First-principles data

Ti2MoC2 (P-6m2) | BEEF-vdW | V/N: 12.2 Å³/atom
K2FeRuO6 (R3m), -0.5% uniaxial strain along [0001] | DFT-PBEsol | density of states within about 0.2 eV of the Fermi energy: 0.348 states/eV per atom | spin polarization around the Fermi energy: -23.98 % | maximum spin magnetic moment on a single atom: 1.159 Bohr magnetons | ΔE vs. the undeformed cell: 0.148 meV per atom | uniaxial stress (tension positive): -0.333 GPa
HfGe2 (Cmcm), +1.5% uniaxial strain along [100] | DFT-PBEsol | V/N: 17.6 Å³/atom [measured: unstrained HfGe2 (Cmcm): volume 18.03 Å³/atom (diffraction)]
HgGeSe (P2<sub>1</sub>/m) | PET-OMat-S (machine-learned potential) (remark: doubtful: it relaxed to a cell whose proportions differ from the given one's by over 8%) | VRH shear modulus G: 7.12 GPa | E<sub>VRH</sub>: 18.25 GPa | polycrystalline Poisson's ratio ν (Hill average): 0.281 | speed of sound (longitudinal, polycrystalline): 1.847 km/s | transverse sound velocity v<sub>t</sub> of the polycrystalline aggregate: 1.020 km/s | elastic-constant Debye temperature T<sub>D</sub>: 110.8 K
Ta4Mo3Ir (Pmmm), +2.4% biaxial strain in the (001) plane, other dimensions held | DFT (r2SCAN) | density of states within about 0.2 eV of the Fermi energy: 0.570 states/eV per atom | ΔE vs. the undeformed cell: 31.67 meV per atom | mean biaxial stress (tension positive): 12.05 GPa
CS<sub>2</sub> (carbon disulfide) (Cmce), 2 GPa | HSE06+BSE | electron–hole binding energy of the lowest direct excitonic state: 1.631 eV
In2MnZnF6 (Fm-3m), -2% uniaxial strain along [110] | hybrid DFT (HSE06) | magnetic moment per atom: 0.50 Bohr magnetons per atom
SrZnO<sub>2</sub> (strontium zinc oxide) (R-3m), (10-10) in-plane biaxial strain of +2% | hybrid DFT (HSE06) | calculated direct band gap: 4.279 eV | hole conductivity effective mass (directional harmonic mean): 1.378 m0 | ΔE vs. the undeformed cell: 6.421 meV per atom | mean biaxial stress (tension positive): 2.788 GPa [measured: SrZnO2 (Pnma): band gap 3.95 eV (nanostructure, optical absorption edge)]